Computed values

We ran r2SCAN on RbBrF2 in P63/mmc and found that its calculated density is 3.125 g/cc, its avg. NN distance r$_{NN}$ is 2.190 Å, its cell parameter a is 4.609 Å, its unit cell dimension c is 11.75 Å and its mean bond length between the Rb site and its 6 nearest neighbours is 2.829 Å.
When tetragonal Mg$_{2}$Sc$_{2}$Cu$_{3}$Zn in P$\bar{4}$m2, tetragonal is calculated with HSE12s, the calculated VBM–CBM gap is 0.00 eV.
We ran r2SCAN on Y2TaNbO8 in C2 and found that its orientationally averaged effective hole mass (harmonic average) is 1.823 m0, its polycrystalline shear modulus in the Voigt-Reuss-Hill approximation is 72.51 GPa, its Hill Young's modulus E$_{H}$ is 188.8 GPa, its highest Gamma-point phonon wavenumber of the calculated cell is 818.6 cm-1, its formation energy referenced to the C2/c phases of YTaO$_{4}$ and YNbO$_{4}$ is 0.261 meV per atom and its Poisson's ratio (Hill) is 0.302.
We ran PET-OMat-S (machine-learned potential) on tetragonal InGe$_{2}$NbO$_{8}$ in I$\bar{4}$m2, tetragonal and found that its polycrystalline shear modulus in the Voigt-Reuss-Hill approximation is 70.17 GPa, its Hill Young's modulus E$_{H}$ is 187.1 GPa, its C$_{11}$ is 312.0 GPa, its C$_{12}$ is 79.78 GPa, its C$_{13}$ is 133.1 GPa and its C$_{33}$ is 393.8 GPa.
We ran TM on cubic Ti$_{3}$Pt in Pm$\bar{3}$n, cubic and found that its near-Fermi-level density of states (DOS, window half-width ≈ 0.2 eV) is 1.232 states/eV per atom.
We ran PBEsol on BaTiTa2O8 in P-3m1 (on the lattice of BaTiV2O8) and found that its lowest zone-centre optic mode frequency (negative when imaginary) is -123.8 cm-1.
We ran LDA on tetragonal Ga$_{2}$AlN$_{3}$ in I$\bar{4}$m2, tetragonal (-1.6% uniaxial strain along [110]) and found that its calculated VBM–CBM gap is 2.54 eV. When Ga2AlN3 (alloy, P63mc) is measured, the band gap is 4.09 eV (film, photoluminescence peak).
We ran LDA on Ga2SSe2 in Imm2 (+2% biaxial strain in the (001) plane) and found that its volume per atom is 23.1 Å³ per atom.